1. α-ThSi2-type LaGe<sub>2</sub>, +1.5% uniaxial strain along [001]: PET-MAD-S 1.6 (machine-learned potential) V/N 23.6 A^3/atom
2. Ti<sub>2</sub>Ga (P-62m): HSEsol V/N 15.9 A^3/atom [observed: Ti2Ga (P63/mmc): volume = 16.15 Å³/atom (diffraction)]
3. Ta2ZnAl (Amm2): AM05 near-Fermi-level density of states (DOS, window half-width ≈ 0.4 eV) 0.470 states/eV per atom
4. TiCd2Sn (P4/mmm): DFT (LDA) wavenumber of the lowest-lying optical phonon at the Brillouin zone centre (negative if imaginary) 104.5 cm-1
5. CaAu<sub>2</sub>Al (P6<sub>3</sub>/mmc): HISS+SOC near-Fermi-level density of states (DOS, window half-width ≈ 0.2 eV) 0.315 states/eV per atom
6. TiV<sub>2</sub>MoS<sub>6</sub> (R3): DFT-r2SCAN (remark: without LO-TO splitting) highest optical phonon frequency at Γ 421 cm-1
7. Cu<sub>2</sub>Ga<sub>2</sub>S<sub>3</sub>Se (Cm): r2SCAN+rVV10 mean distance d<sub>avg</sub> of the 4 nearest atoms from the Cu site 2.311 Å
8. Be2CdZn2S5 (R3m), +2% biaxial strain in the (11-20) plane: DFT-HSE06 calculated bandgap energy 2.95 eV
9. SnPtS<sub>2</sub>Te<sub>2</sub> (P2/m): r2SCAN+D3(BJ) cell parameter a 6.152 Å, unit-cell parameter b 3.853 Å, c-axis length 6.573 Å, mass per unit volume 6.800 g/cm^3, nearest-neighbor distance averaged over all atoms 2.533 Å, β (conventional cell) 97.13 degrees
10. MoIrNiZn (I-4m2): DFT (LDA) V/N 12.9 A^3/atom
11. FrLuS<sub>2</sub> (P6<sub>3</sub>/mmc): PET-MAD-S 1.6 (machine-learned potential) formation enthalpy -2.00 eV atom⁻¹
12. Sb<sub>3</sub>Se<sub>2</sub> (R-3m): BEEF-vdW V/N 29.6 A^3/atom
13. Na<sub>2</sub>CaMgAs<sub>2</sub> (P-4m2): PET-OMat-S (machine-learned potential) bulk modulus B 27 GPa
14. ZrZn<sub>2</sub>Si (P4/mmm): DFT-r2SCAN calculated bandgap energy 0.00 eV
15. BeMg<sub>4</sub>S<sub>5</sub> (I-4m2): DFT-PBEsol hole effective mass m<sub>h</sub>* harmonically averaged over directions 0.750 m0, polycrystalline shear modulus in the Voigt-Reuss-Hill approximation 21.83 GPa, E<sub>Hill</sub> 58.77 GPa, c<sub>11</sub> 100.5 GPa, c<sub>12</sub> 31.18 GPa
16. HfAg<sub>5</sub> (P4/mmm), -1% biaxial strain in the (001) plane: DFT-HSE06 (remark: without LO-TO splitting) highest optical phonon frequency at Γ 156 cm-1
17. In2Se (P-3m1), -1.5% biaxial strain in the (11-20) plane, other dimensions held: DFT (LDA) calculated bandgap energy 0.00 eV
18. Ga<sub>5</sub>PAs<sub>3</sub>Sb (R3m), +1.5% uniaxial strain along [11-20]: DFT-HSE06 calculated bandgap energy 0.32 eV
19. ordered WS<sub>0.5</sub>Se<sub>1.5</sub> (P-3m1): rVV10 near-Fermi-level density of states (DOS, window half-width ≈ 0.4 eV) 0.500 states/eV per atom
20. paramontroseite VO<sub>2</sub> (Pnma), -2.4% biaxial strain in the (010) plane: DFT-HSE06 (remark: doubtful) calculated bandgap energy 1.17 eV [observed: unstrained VO2 (monoclinic M1, P21/c): optical gap = 0.6 eV (insulating phase)]
21. NbB4 (Immm): DFT-HSE06 calculated bandgap energy 0.00 eV
22. Sr<sub>2</sub>ZnO<sub>3</sub> (Immm): DFT-r2SCAN electron band mass 0.35 m0
23. Mg<sub>5</sub>Y<sub>3</sub> (I4/mmm): DFT-PBEsol formation enthalpy -0.09 eV atom⁻¹
24. CuAsS (P-3m1): optB86b-vdW near-Fermi-level density of states (DOS, window half-width ≈ 0.2 eV) 0.279 states/eV per atom